[r²SCAN+rVV10] CsYbCl3 [Pm-3m]: volume = 30.8 Å³/atom
[DFT-r2SCAN] Li2ZnO2 [Pc]: volume = 9.3 Å³/atom
[r²SCAN+U] NiCoO(AsO4) [C2/c]: volume = 11.2 Å³/atom
[DFT-PBE] Ta2PdSi [I4/mcm]: volume = 16.2 Å³/atom
[DFT-r2SCAN] UBe [Cmcm]: volume = 15.3 Å³/atom
[DFT-r2SCAN] RbInS2 [I-42d]: volume = 30.5 Å³/atom; vs expt.: RbInS2 (C2/c): volume = 29.33 Å³/atom (diffraction)
[r²SCAN+rVV10] CsCl-type RbBr [Pm-3m]: volume = 33.9 Å³/atom; vs expt.: RbBr (Fm-3m): volume = 40.65 Å³/atom (diffraction)
[r²SCAN+D4] H3IO2 [P1]: volume = 14.3 Å³/atom
[DFT-HSE06] FeCrF6 [R-3]: volume = 12.9 Å³/atom
[DFT-PBE] TiCo3B2 [P6/mmm]: volume = 9.8 Å³/atom
[HSE06+D3] Li2NbSe2Br [R-3m]: volume = 17.0 Å³/atom
[DFT-r2SCAN] Ir2MnGa [Fm-3m]: volume = 13.9 Å³/atom
[r²SCAN+rVV10] CaBe2(BO3)2 [P-1]: volume = 9.4 Å³/atom
[r²SCAN+rVV10] Na2Cu4OSe2 [I4/mmm]: volume = 16.1 Å³/atom
[DFT-r2SCAN] RhAs2O6 [C2/m]: volume = 10.3 Å³/atom
[r²SCAN+rVV10] CaZn2P2 [P-3m1]: volume = 18.8 Å³/atom; vs expt.: volume = 19.31 Å³/atom (diffraction)